DFT results

derived from r²SCAN and from AFQMC on cohesion (with the RPA's size correction) gives MgZnSi2P4 in I-4 a cohesive energy per unit volume (AFQMC) of 0.1889 eV/Å³.

r²SCAN gives Li1 O2 Ti1 in No. 141 a formation enthalpy of -2.87 eV atom⁻¹.

r²SCAN gives Ga2 Mn6 Sn4 Zr1 in No. 191 a magnetization M of 1.57 μ_B/atom.

G₀W₀@HSE06 with spin-orbit coupling gives half-Heusler LaPdBi an E_inv (G0W0, negative for inverted bands) of 0.73 eV and an energy margin of the topological classification (G0W0) of 0.73 eV.

r²SCAN predicts that a (20-21) slab of Fe3 Mn1 Ta2 in No. 194 has a surface formation energy of 2.80 J m⁻².

In the lab, Ni3(PO4)2 (P21/c) shows a band gap of 4.74 eV (powder, diffuse reflectance). r²SCAN+DMFT at 600 K, paramagnetic gives sarcopside-type Ni3(PO4)2 in P21/c a maximum instantaneous local moment along a single axis (DMFT) of 1.92 μB, a largest long-lived local moment along one axis in paramagnetic DMFT of 1.90 μB and an Eg (DMFT, paramagnetic) of 6.5 eV.

r²SCAN+D4 predicts that As1 La1 Te1 in No. 62 has a formation enthalpy of -1.52 eV atom⁻¹.

r²SCAN predicts that Ir1 Si1 Y1 in No. 62 has a formation enthalpy of -1.14 eV atom⁻¹.

r²SCAN predicts that the (131) surface of Hf2Co7 in Fmmm has a workfunction of 4.23 eV.

r²SCAN gives manganese metagermanate perovskite a stabilization energy of the most stable spin configuration found, collinear or not, relative to the trial's own configuration of 0.0 meV per magnetic atom, a noncollinear stabilization energy with the crystal structure held fixed of 0.0 meV per magnetic atom, a stabilisation energy of non-collinear magnetic order with respect to the lowest-energy collinear order of 0.0 meV per magnetic atom, an energy gain of noncoplanar order over the lowest coplanar or collinear state of 0.0 meV per magnetic atom, an energy of the FM state above the lowest magnetic order (collinear or noncollinear) of 29 meV per magnetic atom and a magnetisation μ₀M with spins free to rotate of 0.00 T.

r²SCAN+rVV10 predicts that Ge3 Se2 Te1 in No. 164 has a modulus of rigidity (G) of 20 GPa and a modulus of elasticity of 50 GPa.

r²SCAN gives a (110) slab of Al1 Hf2 Nb1 in No. 63 a workfunction of 3.93 eV.